Task: estimate the PBEsol result for YGaN₂ (R3̄m).
Answer: Debye temperature from elastic constants 392.3 K

Q: What does PET-OMat-S (machine-learned potential) give for In₄PAs₃ (R3m) ((0001)-plane biaxial strain: +3%)?
A: The volume is 30 Å^3/atom.

Task: estimate the PBE+D3(BJ) result for Sb₂Te₃ (R3̄m) ((0001)-plane biaxial strain: -1%) (remark: without LO-TO splitting).
Answer: highest optical phonon frequency at Γ 172 cm⁻¹
When unstrained Sb2Te3 (rhombohedral, R-3m) is measured, the highest zone-centre phonon is 165 cm⁻¹ (Raman spectroscopy).

Q: What does HSE06@PBE give for a 2D slab of In₂ClBr (under an in-plane biaxial strain of +2%)?
A: The calculated energy gap is 3.1 eV.

Task: estimate the PBEsol result for CrWN₂ (Pmm2).
Answer: volume 9 Å^3/atom

Task: estimate the PBEsol result for Sc₂Fe₁₇C₃ (R3̄m) (ε_[0001] = +1.2%, uniaxial).
Answer: volume 11 Å^3/atom

Task: estimate the r2SCAN result for damiaoite (PtIn₂).
Answer: N(E) within ~0.2 eV of EF 0.362 states/eV per atom and mean magnitude of the group velocity on the Fermi surface 11.99 10⁵ m/s

Q: What does PBEsol give for GaSc₃O₆ (R3) ((0001)-plane biaxial strain: +0.5%)?
A: The ΔE vs. the undeformed cell is 0.561 meV per atom and the mean in-plane stress (negative in compression) is 1.855 GPa.

Q: What does PBE give for Zn2InAl3O8 (Cm) (-1.5% biaxial strain in the (010) plane)?
A: The electron band mass is 0.29 m_e.

Task: estimate the PW91 result for Zr₂CSn MAX phase.
Answer: N(E) within ~0.2 eV of EF 0.396 states/eV per atom

Task: estimate the GW (G0W0@PBE) result for RbNbO3 (P4mm) (on the lattice of KNbO3).
Answer: calculated minimum direct band gap 3.406 eV

Q: What does MACE-MPA-0 (machine-learned potential) give for zinc blende GaN (F4̄3m)?
A: The volume is 12 Å^3/atom.
In the lab, GaN (P63mc) shows a volume of 11.52 Å³/atom (diffraction).

Task: estimate the PBE result for WTiO4 (I-4m2).
Answer: N(E) within ~0.2 eV of EF 0.334 states/eV per atom

Q: What does PBEsol give for Mg₃Sb₂ (P3̄m1) ((112̄0)-plane biaxial strain: -0.5%)?
A: The volume is 26 Å^3/atom.
Experiment gives unstrained Mg3Sb2 (P-3m1) a volume of 26.18 Å³/atom (diffraction).

Task: estimate the PET-OMAD-S (machine-learned potential) result for MoAg (Pmma).
Answer: volume 16 Å^3/atom

Task: estimate the PBE0 result for Ag₂Cu₂TeO₆ (C2/m) (same cell size and shape as Na₂Cu₂TeO₆).
Answer: calculated energy gap 2.6 eV

Q: What does LDA give for stishovite (SiO2) (P42/mnm) (-2.4% uniaxial strain along [110])?
A: The ΔE vs. the undeformed cell is 9.091 meV per atom and the σ_uniaxial (tensile > 0) is -16.36 GPa.

Q: What does PET-OMAD-S (machine-learned potential) give for La₃Mo₂N₃O₄ (Immm)?
A: The arithmetic mean of the Voigt and Reuss shear moduli is 55.78 GPa, the Hill-averaged Young's modulus is 151.2 GPa, the ν (Hill average) is 0.355, the longitudinal wave speed cL in a polycrystal is 5.811 km s⁻¹, the polycrystalline shear wave velocity is 2.754 km s⁻¹ and the Debye temperature from elastic constants is 387.9 K.

Q: What does HSE06@PBE give for anhydrite II (CaSO₄)?
A: The calculated energy gap is 8.1 eV.

Q: What does HSEsol give for WMoS3Se (P3m1) (-1.5% biaxial strain in the (0001) plane)?
A: The calculated energy gap is 1.3 eV.

Q: What does SevenNet-l3i5 (machine-learned potential) give for MgZnAl₄O₈ (Cm)?
A: The arithmetic mean of the Voigt and Reuss shear moduli is 66.33 GPa, the Hill-averaged Young's modulus is 177.8 GPa, the ν (Hill average) is 0.340, the longitudinal wave speed cL in a polycrystal is 8.438 km s⁻¹, the polycrystalline shear wave velocity is 4.154 km s⁻¹ and the Debye temperature from elastic constants is 643.5 K.

Q: What does WC give for Ag2TaNbO6 (R-3)?
A: The volume is 12 Å^3/atom.

Task: estimate the PBEsol result for InAlBi₂ (R3m) ((0001)-plane biaxial strain: -0.8%) (remark: doubtful).
Answer: N(E) within ~0.2 eV of EF 0.046 states/eV per atom

Q: What does PBE give for ZrNiSi (Pnma)?
A: The formation energy is -0.9 eV atom⁻¹.

Q: What does PET-OMat-S (machine-learned potential) give for cubic SrTiO₃?
A: The frequency of the lowest Γ-point optical mode (negative values denote imaginary frequencies) is -130.2 cm⁻¹.

Task: estimate the PBE+D4 result for GaAlN₂ (P3m1) (P3m1 ordered phase, 33% dissimilar pairs) (remark: doubtful: it includes the strain energy of another functional's geometry).
Answer: formation energy -1.1 eV atom⁻¹

Q: What does r2SCAN give for WReS₂Se₂ (Pm) (remark: doubtful: it includes the strain energy of another functional's geometry)?
A: The formation energy is -0.5 eV atom⁻¹.

Task: estimate the r2SCAN result for Mn₂CoWO₆ (R3).
Answer: magnetic moment 0.7 μB per atom

Q: What does PBE+D3 give for trigonal Te (P3121) (-1% uniaxial strain along [11-20])?
A: The volume is 34 Å^3/atom.
Measurements on unstrained Te (P3221) find a volume of 33.77 Å³/atom (diffraction).

Q: What does PBEsol give for SnGeO₄ (F4̄3m)?
A: The formation energy is -1.4 eV atom⁻¹.

Task: estimate the GW (G0W0@PBEsol) result for zinc blende ZnS (F4̄3m).
Answer: calculated energy gap 3.3 eV
Measurements on it find a band gap of 3.6 eV (sphalerite, at Γ).

Task: estimate the PBE result for rock salt NaF.
Answer: calculated minimum direct band gap 6.328 eV
In the lab, it shows a band gap of 12.0 eV (rock-salt, approximate).